DFT results

Ga₄CdAs₄Se in R3m, (11-23) slab; r²SCAN (remark: may be polar); surface energy: 0.76 J/m²
CaFe3Si4O12 in C2; harmonic phonons (r²SCAN+U, with PBEsol+U's Born charges); lowest optical phonon at Γ (negative if imaginary) by r2SCAN+U: -77 cm⁻¹; highest phonon at Γ without the LO shift by r2SCAN+U: 1040 cm⁻¹; lowest phonon among the waves that double the cell (negative if imaginary) by r2SCAN+U: -314 cm⁻¹; most imaginary phonon (negative, or 0 if there is none) by r2SCAN+U: -314 cm⁻¹; top of the phonon spectrum by r2SCAN+U: 1121 cm⁻¹
Ac₄GeSe₃ in I4/mmm; G0W0@r²SCAN; lifetime of electrons at 2 eV by G0W0: 5.8 fs; inelastic mean free path of electrons at 2 eV by G0W0: 3.5 nm; inelastic mean free path of electrons at 5 eV by G0W0: 0.6 nm; lifetime of holes at 2 eV by G0W0: 5.3 fs; inelastic mean free path of holes at 2 eV by G0W0: 1.93 nm
Hf6Co16Si7 in Fm-3m, (110) surface; r²SCAN; surface energy: 2.47 J/m²
InGeTe₃ in P-31m; HSE; theoretical band gap: 1.11 eV
Sc3Hf2N4 in C2/m; r²SCAN; bulk modulus: 190 GPa
CrMn₅O₈ in C2/m; Boltzmann equation in r²SCAN; share of the lattice thermal conductivity that is tunnelling between modes at 300 K by the Boltzmann equation in r2SCAN: 3.36 %; mean width of the phonons, as a share of their frequency, at 300 K by the Boltzmann equation in r2SCAN: 1.47 %
AlCa₃As₃ in Pnma; r²SCAN; lattice thermal conductivity along a at 300 K by the Boltzmann equation in r2SCAN: 1.79 W/(m K); lattice thermal conductivity along b at 300 K by the Boltzmann equation in r2SCAN: 3.71 W/(m K); lattice thermal conductivity along c at 300 K by the Boltzmann equation in r2SCAN: 1.52 W/(m K); free path beyond which half of the heat is carried at 300 K by the Boltzmann equation in r2SCAN: 16.4 nm; mean lattice thermal conductivity with one isotope of each element at 300 K by the Boltzmann equation in r2SCAN: 2.36 W/(m K); share of the heat-carrying phonons' scattering that is by four-phonon collisions at 300 K by the Boltzmann equation in r2SCAN: 6.6 %
rutile niobium dioxide; r²SCAN, intrinsic part, bands filled at 300 K; spin Hall conductivity in r2SCAN with the spin along its own flow: 21 ħ/e S/cm; spin Hall conductivity in r2SCAN: -22 ħ/e S/cm
M'-type yttrium tantalate; r²SCAN; bulk modulus: 157 GPa
zinc silicate (Zn₂SiO₄) in I-42d, (101) slab; r²SCAN+rVV10; surface energy: 1.32 J/m²
ReZrGe in P-62m; r²SCAN with the coupling to phonons; Sommerfeld coefficient γ in r2SCAN: 2.09 mJ/(mol K²)
Sn₄SbSe₇ in P-3m1; Meep, on r²SCAN+rVV10; wire-grid extinction ratio at 248 nm: 23.6 dB; wire-grid transmittance at 248 nm: 46 %
NiAs-type nickel bismuthide; r²SCAN; ratio of the second-greatest to the greatest of the three principal plasma energies: 1; share of sunlight that a flat surface absorbs: 32 %; transmittance of daylight through a film 200 nm thick: 0.00 %; plasmonic quality −ε1/ε2 at 555 nm: 0.20; reflectance at 555 nm: 52 %; contrast of the reflectance between polarisations at 555 nm: 20 points
RuZr₃ in I-42m, (210) slab; r²SCAN; surface energy: 1.74 J/m²
HgMg₄S₅ in R3m; r²SCAN; bulk modulus: 59 GPa
HgCu₂SiTe₂Se₂ in C2; r²SCAN; shear modulus: 25 GPa; Young's modulus: 65 GPa
TiTa2Mo in Immm; r²SCAN+rVV10; volume: 17.0 Å³ per atom
strontium metavanadate (SrV₂O₆) in Pbcn; strained cells' levels (r²SCAN, without spin-orbit coupling); electrons' deformation potential: 1.2 eV
Pt₇Mn in P4/mmm; r²SCAN; net magnetic moment: 0.00 μB per atom
Ag6Pb3ZnFe2S12 in I-4; r²SCAN; formation energy: -0.33 eV per atom
Y₃CBi in Cmmm, (130) slab; r²SCAN+rVV10; surface energy: 1.13 J/m²
In₅Gd₃O₁₂ in Ia-3d; r²SCAN (remark: the magnetic order is undecided); largest atomic moment: 6.91 μB; magnetisation: 0.87 T; lead of parallel spins over the best other order: 0.0 meV per magnetic atom
LaBa₈ in I4/mmm; r²SCAN; net magnetic moment: 0.13 μB per atom
AuGeAs in C2; HSE; theoretical band gap: 0.48 eV
Mn₂La₂RbO₇ in I4/mmm; r²SCAN+U (remark: the magnetic order is undecided); net magnetic moment: 0.58 μB per atom
delta-Y2S3 in P21/m; HSE; theoretical band gap: 2.38 eV [measured: band gap 2.58 eV (monoclinic)]
In₅As₃Se₃ in Pmm2; a photodiode's simulation (drift-diffusion, with HSE06's gap and AMSET on r²SCAN's bands); photodiode bandwidth: 15.72 GHz; bandwidth-efficiency product: 15.72 GHz; saturation current density: 1116.5 A/cm²; quantum efficiency at 670 nm: 100 %
LiNbO3-type zinc metastannate; ensemble Monte Carlo (on r²SCAN's valleys corrected by HSE06); mean velocity of electrons over their first 50 nm at 300 kV/cm: 2.36 10⁷ cm/s; drift velocity of electrons at 300 kV/cm: 2.59 10⁷ cm/s
Nb3P in P42/n; r²SCAN; width of the hyperbolic range of photon energy: 0.00 eV; chroma C*: 2; lightness L*: 80; redness a*: 0.00; yellowness b*: 2.2; least plasma energy over polarisations: 1.99 eV
AgK₂P in Cmcm; r²SCAN; volume: 28.1 Å³ per atom [measured: volume 28.14 Å³/atom (diffraction)]
Sc2O in I41/amd; GGA-PBEsol; bulk modulus: 120 GPa